When orthorhombic Ga₂AlN₃ in Imm2 (+1% isotropic strain within the (001) plane) is calculated with PET-OMAD-S (machine-learned potential), the strain energy per atom is 1.747 meV/atom and the half-trace of the in-plane stress tensor (compression negative) is 2.488 GPa.
When LiSnGaF6 in P312 is calculated with DFT-HSE06, the calculated bandgap is 5.21 eV.
When monoclinic LuBrI₂ in P2₁/m is calculated with HSE06+D3(BJ), the lowest Γ-point phonon frequency excluding acoustic modes (imaginary reported as negative) is 38.88 1/cm.
When orthorhombic ordered K₀.₅Rb₀.₅AgO₂ in Amm2 is calculated with DFT-r2SCAN, the static dielectric constant is 6.6.
When AlN in Fm-3m (-1% biaxial strain in the (110) plane) is calculated with QSGW, the calculated bandgap is 7.23 eV. When unstrained AlN (hexagonal, P63mc) is measured, the band gap is 6.28 eV (0 K).
We ran DFT-PBEsol on trigonal antimony trioxide in P31c (remark: without LO-TO splitting) and found that its top zone-centre optical mode is 587 1/cm. Experiment gives Sb2O3 (Pccn) a highest zone-centre phonon of 683 cm⁻¹ (by Raman scattering).
When Cu2MgSiO4 in C2/m is calculated with DFT-r2SCAN, the static dielectric constant is 9.4.
We ran DFT-PBEsol on tetragonal ordered SrMo₀.₅W₀.₅O₄ in I4̄ and found that its calculated bandgap is 3.89 eV.
We ran DFT-HSE06 on cubic NbTa₂ in Fd3̄m (constrained to the ZrTa₂ lattice) and found that its density of electronic states g(E) within roughly 0.2 eV on either side of the Fermi level is 1.378 states/eV per atom.
We ran r2SCAN+D3(BJ)-ATM on hexagonal LiICl₂ in P6₃/mmc (remark: without LO-TO splitting) and found that its top zone-centre optical mode is 305 1/cm.
When monoclinic Nb₆Cr in C2/m (under uniaxial strain of -1% in the [100] direction) is calculated with DFT-r2SCAN (remark: without LO-TO splitting), the top zone-centre optical mode is 233 1/cm.
When tetragonal TiCu₃Zn₄ in P4/mmm is calculated with DFT-HSE06 (remark: without LO-TO splitting), the top zone-centre optical mode is 260 1/cm.
We ran DFT-r2SCAN on orthorhombic ordered Cd₀.₂₅Zn₀.₇₅S in Amm2 (-0.8% isotropic strain within the (001) plane) and found that its average volume per atom is 20.8 A^3/atom.
We ran BEEF-vdW on monoclinic Ir₄Ga₄AlB in C2/m and found that its density of electronic states g(E) within roughly 0.2 eV on either side of the Fermi level is 0.303 states/eV per atom.
We ran PET-OMAD-S (machine-learned potential) on MoPt2-type WPt₂ (+3% isotropic strain within the (001) plane) and found that its strain energy per atom is 45.34 meV/atom and its half-trace of the in-plane stress tensor (compression negative) is 15.56 GPa.
We ran RS-DDH on monoclinic yttrium scandate in P2₁/m and found that its calculated E_g (direct) is 6.415 eV.
When tetragonal ScAgSe₂ in P4̄2₁m is calculated with PET-OMAD-S (machine-learned potential), the bulk modulus is 62 GPa.
We ran r2SCAN+D3(BJ)-ATM on inverse spinel Cd2SnO4 in Imma and found that its energy difference ΔE with respect to the Pbam phase is 36.03 meV/atom.
When In5GaS8 in I-4 (at 8 GPa) is calculated with DFT (LDA), the density of electronic states g(E) within roughly 0.4 eV on either side of the Fermi level is 0.192 states/eV per atom.
When MgCN2 in R-3m (+2.25% shear strain between [11-20] and [1-100]) is calculated with DFT (LDA), the mean clamped-ion dielectric constant is 3.363 and the orientationally averaged refractive index in the long-wavelength limit is 1.834.
When triclinic H₃BOF₄ in P1̄ (pressurized to 4.5 GPa) is calculated with HSE06+D3(BJ), the calculated bandgap is 10.78 eV.
When CdO in Fm-3m (-0.8% biaxial strain in the (001) plane) is calculated with DFT-PBEsol, the density of electronic states g(E) within roughly 0.2 eV on either side of the Fermi level is 0.205 states/eV per atom, the average Fermi velocity is 2.258 10⁵ m/s, the strain energy per atom is 1.196 meV/atom and the half-trace of the in-plane stress tensor (compression negative) is -1.810 GPa.
When MgPb5 in P-62m is calculated with DFT-HSE06, the formation energy from the elements is 0.01 eV atom⁻¹.
When rhombohedral Ag₃TaSSe₃ in R3m (-1.5% isotropic strain within the (0001) plane) is calculated with DFT-r2SCAN, the unit-cell parameter a is 8.509 Å, the c-axis lattice parameter is 11.18 Å, the mass per unit volume is 5.496 g/cm³, the mean nearest-neighbour distance is 2.451 Å, the shortest Ta nearest-neighbour distance is 2.313 Å and the longest Ta bond length in the first coordination shell is 2.473 Å.
When orthorhombic MnGa₄ in Pnnm is calculated with rVV10 (remark: not the ground state), the magnetic moment per atom is 0.60 Bohr magnetons per atom.
We ran DFT-r2SCAN on tetragonal ordered NbNiSi₀.₂₅Ge₀.₇₅ in I4mm and found that its lowest Γ-point phonon frequency excluding acoustic modes (imaginary reported as negative) is 108.4 1/cm.
When cubic SrCaZnGa in F4̄3m is calculated with DFT-PBEsol (remark: doubtful), the average Fermi velocity is 5.679 10⁵ m/s.
We ran DFT-PBEsol on NiAl4Ga in P4/mmm (on the lattice of NiAl4Si) (remark: without LO-TO splitting) and found that its top zone-centre optical mode is 341 1/cm.
We ran DFT-r2SCAN on TaCoSi in F-43m and found that its formation energy from the elements is -0.62 eV atom⁻¹.
We ran DFT-PBEsol on rhombohedral LiYS₂ in R3m and found that its formation energy from the elements is -1.84 eV atom⁻¹.
We ran r2SCAN+rVV10 on trigonal HgSbP in P3m1 and found that its average volume per atom is 28.3 A^3/atom.
When trigonal Ru₂Ga₂Ge in P3̄m1 is calculated with r2SCAN+D3(BJ)-ATM, the average volume per atom is 15.4 A^3/atom.